Computed values

MnIrSn (space group F-43m) | vdW-DF-cx | volume: 19 Å³ per atom; vs measured: volume = 19.69 Å³/atom (diffraction)
alpha-ferrous orthosilicate | DFT-LDA | spin moment of Fe: 3.23 μB; vs measured: ordered moment = 4.27 μB (olivine, for Fe, 40 K, neutron powder diffraction)
hexagonal yttrium orthoaluminate | HSEsol | formation energy: -3.5 eV per atom; vs measured: YAlO3 (perovskite, Pnma): formation enthalpy = -1813.4 kJ/mol, or -3.7589 eV/atom (298 K)
sodium triborate (space group No. 14) | optB88-vdW | formation energy: -2.6 eV per atom; vs measured: formation enthalpy = -2299.1 kJ/mol, or -2.6476 eV/atom (monoclinic, 298 K)
wurtzite magnesium telluride, r2SCAN+rVV10 optimized structure | LAK | calculated least direct gap: 3.48 eV; vs measured: band gap = 3.49 eV (β, wurtzite, direct)
chalcopyrite silver aluminium telluride, r2SCAN+rVV10 optimized structure | an optimally tuned hybrid with spin-orbit coupling | calculated least direct gap: 2.34 eV; vs measured: band gap = 2.2 eV (chalcopyrite)
gadolinium cuprate (space group No. 139) | GGA-PBE (remark: in its own antiferromagnetic order) | magnetic moment: 0.0 μB per atom
rocksalt potassium bromide | LAK | longitudinal speed of sound: 3.40 km/s | transverse speed of sound: 1.86 km/s | Debye temperature: 179 K; vs measured: longitudinal speed of sound = 3.08 km/s (298 K), transverse speed of sound = 1.696 km/s (rock salt, single crystal, 300 K, Hill average of single-crystal constants, ultrasonic pulse), Debye temperature = 185 K (calorimetric)
NaInTe2 (space group No. 140) | r²SCAN+rVV10 | lattice constant a: 8.279 Å | lattice constant c: 7.198 Å; vs measured: a = 8.33, c = 7.27 Å
KSi2P3 (space group C2/c), on the r2SCAN structure | DD-RSH-CAM | calculated band gap: 1.9 eV
α-titanium aluminum carbide 312 | r²SCAN-L | lattice constant a: 3.069 Å | lattice constant c: 18.578 Å; vs measured: a = 3.075 Å (312 MAX phase)
Ni2TiIn (space group No. 225) | PBE+D3 | volume: 14 Å³ per atom
mercury(II) chloride (space group No. 62) | HSEsol | calculated band gap: 4.2 eV; vs measured: band gap = 4.4 eV
sodium sulphate-V | revPBE+D3 | electronic permittivity: 2.25
silver iodate (space group No. 29) | HSEsol | formation energy: -0.3 eV per atom; vs measured: formation enthalpy = -41.7 kcal/mol, or -0.362 eV/atom (298 K)
AgPd(IO3)3 (space group No. 2), using the r²SCAN-relaxed structure | HISS | calculated least direct gap: 4.33 eV
GdNi (space group No. 63) | r²SCANh | volume: 20 Å³ per atom; vs measured: volume = 20.62 Å³/atom (diffraction)
SrIn2As2 (space group No. 194) | PBE0 | calculated least direct gap: 0.70 eV
double perovskite barium nickel tungstate | vdW-DF3-opt2 | lattice constant a: 8.053 Å; vs measured: a = 8.064 Å (diffraction)
GdCd4O(BO3)3 (space group Cm) | HSE06 hybrid DFT | spin moment of Gd: 6.86 μB
alpha-magnesium antimonide | r²SCAN-L | volume: 26 Å³ per atom; vs measured: volume = 26.18 Å³/atom (diffraction)
caesium metavanadate (space group No. 57), using the r²SCAN-relaxed structure | mBJ | calculated band gap: 3.8 eV; vs measured: band gap = 3.1 eV (powder, 295 K, diffuse reflectance)
cubic CaZrO3 (space group Pm-3m) | HSEsol | calculated least direct gap: 5.28 eV
GGG (gadolinium gallium garnet), using the r²SCAN-relaxed structure | r²SCAN0 | calculated least direct gap: 6.31 eV; vs measured: band gap = 5.7 eV (garnet, 298 K)
forsterite (Mg2SiO4) (space group Pnma), on the r2SCAN structure | HSE06 hybrid DFT | calculated least direct gap: 6.69 eV; vs measured: band gap = 8.7 eV (forsterite, 300 K, normal-incidence specular reflectance)
H4B2O4 (space group P21/c) | HSE06 hybrid DFT | volume: 11 Å³ per atom; vs measured: volume = 8.98 Å³/atom (273 K, diffraction)
lanthanum orthophosphate (space group No. 14) | HSEsol | electronic permittivity: 3.22
Cr2O3 (space group R-3c) | HSE06 hybrid DFT | elastic constant C33: 370 GPa | elastic constant C44: 163 GPa | elastic constant C66: 114 GPa; vs measured: C33 = 362 GPa (eskolaite, 298 K), C44 = 159 GPa (single crystal)
thallium selenoiodide (space group No. 128) | HSE06, corrected for spin-orbit coupling | calculated band gap: 2.0 eV; vs measured: band gap = 1.86 eV
KIn(TeO3)2 (space group Pnma), on the r2SCAN structure | G0W0@r²SCAN | calculated band gap: 5.0 eV
PrNi5 (space group No. 191) | r2SCAN meta-GGA (remark: 4f moments left out) | magnetic moment: 0.3 μB per atom
L21 Co2TiAl | rVV10 | lattice constant a: 5.850 Å; vs measured: a = 5.85 Å (L2_1)